Computed values

Task: estimate the DFT-PBE result for LiCuB2C2 [Imm2] (remark: doubtful: it includes the strain energy of another functional's geometry).
Answer: formation enthalpy -0.09 eV per atom

Task: estimate the DFT-PBE result for Ir2Pd [I4/mmm] (-3% uniaxial strain along [001]).
Answer: average volume per atom 14.6 Å^3/atom

Task: estimate the DFT (LDA) result for ordered W₀.₅Mo₀.₅SSe [No. 6].
Answer: direction-averaged optical dielectric constant 13.44 and mean long-wavelength refractive index 3.666

Task: estimate the PBE+D3(BJ) result for Hf2SSe2Te [P3m1].
Answer: a 3.710 Å, c 12.34 Å, ρ_calc 7.612 g/cm³, mean NN distance 2.658 Å, minimum first-shell coordination distance d_min of Hf 2.551 Å and longest Hf–neighbour distance in the first coordination sphere 2.875 Å

Task: estimate the HSE06@PBE result for a two-dimensional crystal of SnSe.
Answer: calculated E_g (direct) 0.974 eV

Q: What does DFT-PBE give for In₃Cu₅O₄ [No. 12] (at 5 GPa)?
A: The a is 8.499 Å, the b-axis length is 5.911 Å, the ρ_calc is 6.580 g/cm³ and the mean NN distance is 1.983 Å.

Q: What does PBE+D3(BJ) give for La₃Ag [No. 194]?
A: The average DOS within approximately ±0.2 eV of the Fermi level is 1.282 states/eV per atom.

Task: estimate the DFT (LDA) result for ordered Zr₀.₅Ti₀.₅Si [No. 31] (-3% uniaxial strain along [010]).
Answer: calculated band-gap energy 0.00 eV

Task: estimate the PET-MAD-S 1.6 (machine-learned potential) result for InBNSb [No. 156] (+1.2% biaxial strain in the (0001) plane).
Answer: average volume per atom 17.7 Å^3/atom

Task: estimate the MACE-MPA-0 (machine-learned potential) result for TaIrAl2 [I-4m2] (+1.2% uniaxial strain along [110]).
Answer: average volume per atom 15.4 Å^3/atom

Task: estimate the DFT-PBE result for CuPt-type In₀.₅Ga₀.₅P (+2% biaxial strain in the (0001) plane).
Answer: strain perpendicular to the (0001) plane -0.941 %

Q: What does MACE-MPA-0 (machine-learned potential) give for RhRuZn₂ [No. 225]?
A: The average volume per atom is 13.9 Å^3/atom.

Task: estimate the DFT-PBE result for Si-II.
Answer: bulk modulus 107 GPa
Experimentally, Si (Fd-3m) has a bulk modulus of 98 GPa (isothermal).

Task: estimate the DFT-PBEsol result for cubic perovskite KNbO₃ (+0.75% biaxial strain in the (001) plane).
Answer: average volume per atom 12.8 Å^3/atom
Measurements on unstrained KNbO3 (P4mm) find a volume of 12.98 Å³/atom (diffraction).

Q: What does PBE+D3(BJ) give for SnSSe [No. 11] (-0.8% biaxial strain in the (100) plane)?
A: The average volume per atom is 23.9 Å^3/atom.

Q: What does DFT-PBE give for W2Ti2Se7Te [P3m1] (remark: doubtful: it includes the strain energy of another functional's geometry)?
A: The formation enthalpy is -0.70 eV per atom.

Q: What does DFT-PBEsol give for FeCdO4 [Imma] (at 9 GPa)?
A: The maximum site-projected spin moment is 1.630 μB.

Q: What does PBE+U give for CaV₂SiO₆ [No. 5]?
A: The average volume per atom is 12.1 Å^3/atom.

Task: estimate the PET-MAD-S 1.6 (machine-learned potential) result for Ga₂AsCl [No. 31] (+2% biaxial strain in the (001) plane).
Answer: average volume per atom 27.2 Å^3/atom

Task: estimate the PET-OMAD-S (machine-learned potential) result for Au4Ag [C2/m] (+0.5% uniaxial strain along [010]).
Answer: strain-induced change in total energy 0.117 meV atom⁻¹ and uniaxial normal stress (compression negative) 0.413 GPa

Q: What does DFT-PBE give for ordered Hf₀.₅Ti₀.₅C [No. 166]?
A: The average DOS within approximately ±0.2 eV of the Fermi level is 0.149 states/eV per atom.

Task: estimate the r2SCAN+D4 result for alpha-LiAlO₂ (+2% biaxial strain in the (0001) plane) (remark: doubtful).
Answer: lowest q = 0 optical phonon frequency ν_opt (minus sign if imaginary) 257.9 cm⁻¹

Task: estimate the HSE06@PBE result for K8SeS3 [Pm-3m].
Answer: calculated band-gap energy 3.11 eV

Task: estimate the DFT-PBE result for a sheet of SnS2.
Answer: lowest q = 0 optical phonon frequency ν_opt (minus sign if imaginary) 188.4 cm⁻¹

Q: What does DFT (LDA) give for zinc-blende ZnS?
A: The directionally averaged hole effective mass (harmonic mean) is 0.360 mₑ and the maximum zone-centre vibrational frequency of the computational cell is 337.3 cm⁻¹.
Measurements on ZnS (F-43m) find a hole mass of 0.59 m_e (zincblende, 300 K).

Task: estimate the DFT (LDA) result for PbSi5C3Ge3 [Pm].
Answer: calculated band-gap energy 0.00 eV

Q: What does PBE+D3(BJ) give for TiSnS2Se2 [P2/m] (-1% biaxial strain in the (100) plane)?
A: The average DOS within approximately ±0.2 eV of the Fermi level is 0.235 states/eV per atom, the strain-induced change in total energy is 1.794 meV atom⁻¹ and the mean biaxial stress (tension positive) is -1.190 GPa.

Task: estimate the SCAN result for VNbO₄ [No. 119].
Answer: average DOS within approximately ±0.2 eV of the Fermi level 0.185 states/eV per atom and maximum site-projected spin moment 1.777 μB

Q: What does HSE06@PBE give for ordered ZnS₀.₆₂₅Se₀.₃₇₅ [No. 156]?
A: The calculated band-gap energy is 2.54 eV.

Task: estimate the vdW-DF-C09 result for Hf₃Zr₂CN₄ [No. 71] (remark: doubtful: it includes the strain energy of another functional's geometry).
Answer: formation enthalpy -2.06 eV per atom

Task: estimate the DFT-PBE result for AgMnSi [No. 216].
Answer: lowest q = 0 optical phonon frequency ν_opt (minus sign if imaginary) 182.5 cm⁻¹

Q: What does SCAN give for LaYTe₃ [No. 156]?
A: The directionally averaged hole effective mass (harmonic mean) is 0.251 mₑ.